{"formula": "YAgSn2S4", "sg": "P2/m", "case": "+2% uniaxial strain along [001], other dimensions held", "xc": "r2SCAN", "remark": "doubtful", "one-third of the trace of the high-frequency dielectric tensor": 10.81, "directionally averaged long-wavelength refractive index": 3.288}
{"formula": "Cu2ZnICl3", "sg": "Cm, monoclinic", "xc": "r2SCAN", "one-third of the trace of the high-frequency dielectric tensor": 4.013, "directionally averaged long-wavelength refractive index": 2.003}
{"formula": "Cs4AgI3", "sg": "Cmmm, orthorhombic", "case": "pressure: 2 GPa", "xc": "PBEsol", "one-third of the trace of the high-frequency dielectric tensor": 3.595, "directionally averaged long-wavelength refractive index": 1.896}
{"formula": "Al6As5Sb", "sg": "P3m1, trigonal", "xc": "PBEsol", "remark": "doubtful", "one-third of the trace of the high-frequency dielectric tensor": 9.987, "average lattice thermal conductivity at 300 K [W m⁻¹ K⁻¹]": 29.63, "κph(300 K) perpendicular to the c axis [W m⁻¹ K⁻¹]": 35.14, "lattice thermal conductivity κL along c at 300 K [W m⁻¹ K⁻¹]": 18.61, "lattice thermal conductivity (κxx + κyy + κzz)/3 at 300 K with one isotope per element [W m⁻¹ K⁻¹]": 29.81, "directionally averaged long-wavelength refractive index": 3.160}
{"formula": "TiO2", "sg": "Fd-3m, cubic", "xc": "r2SCAN", "one-third of the trace of the high-frequency dielectric tensor": 2.985, "directionally averaged long-wavelength refractive index": 1.728, "Δn (ne − no)": 0.000, "measured": "TiO2 (P42/mnm): electronic permittivity 6.34 (average over crystal directions); TiO2 (anatase, I41/amd): refractive index 2.6 (at 589 nm, natural mineral); TiO2 (rutile, P42/mnm): size of the birefringence 0.287 (mean value)"}
{"formula": "In2Al5As5P2", "sg": "R3m, rhombohedral", "xc": "PBEsol", "remark": "doubtful", "one-third of the trace of the high-frequency dielectric tensor": 10.17, "average lattice thermal conductivity at 300 K [W m⁻¹ K⁻¹]": 19.21, "κph(300 K) perpendicular to the c axis [W m⁻¹ K⁻¹]": 23.25, "lattice thermal conductivity κL along c at 300 K [W m⁻¹ K⁻¹]": 11.14, "lattice thermal conductivity (κxx + κyy + κzz)/3 at 300 K with one isotope per element [W m⁻¹ K⁻¹]": 19.23, "directionally averaged long-wavelength refractive index": 3.189}
{"formula": "CsAuZnSe2", "sg": "Cmme, orthorhombic", "case": "shear strain of +3.38% between the [001] and [100] directions", "xc": "r²SCAN+D4", "one-third of the trace of the high-frequency dielectric tensor": 5.325, "directionally averaged long-wavelength refractive index": 2.308}
{"formula": "Na2SiSeO6", "sg": "R3, rhombohedral", "xc": "LDA", "one-third of the trace of the high-frequency dielectric tensor": 3.267, "directionally averaged long-wavelength refractive index": 1.807, "Δn (ne − no)": -0.233}
{"formula": "PbMg4S3Se2", "sg": "C2/m, monoclinic", "xc": "PBEsol", "one-third of the trace of the high-frequency dielectric tensor": 7.682, "directionally averaged long-wavelength refractive index": 2.772}
{"formula": "ZnCd2Se3", "sg": "Cc, monoclinic", "xc": "PBEsol", "remark": "doubtful", "one-third of the trace of the high-frequency dielectric tensor": 7.952, "directionally averaged long-wavelength refractive index": 2.820}
{"formula": "ordered MgSe0.6Te0.4", "sg": "Imm2, orthorhombic", "xc": "r2SCAN", "one-third of the trace of the high-frequency dielectric tensor": 4.602, "directionally averaged long-wavelength refractive index": 2.145}
{"formula": "Sr2CaWO6", "sg": "C2/m, monoclinic", "xc": "r2SCAN", "one-third of the trace of the high-frequency dielectric tensor": 3.997, "directionally averaged long-wavelength refractive index": 1.999}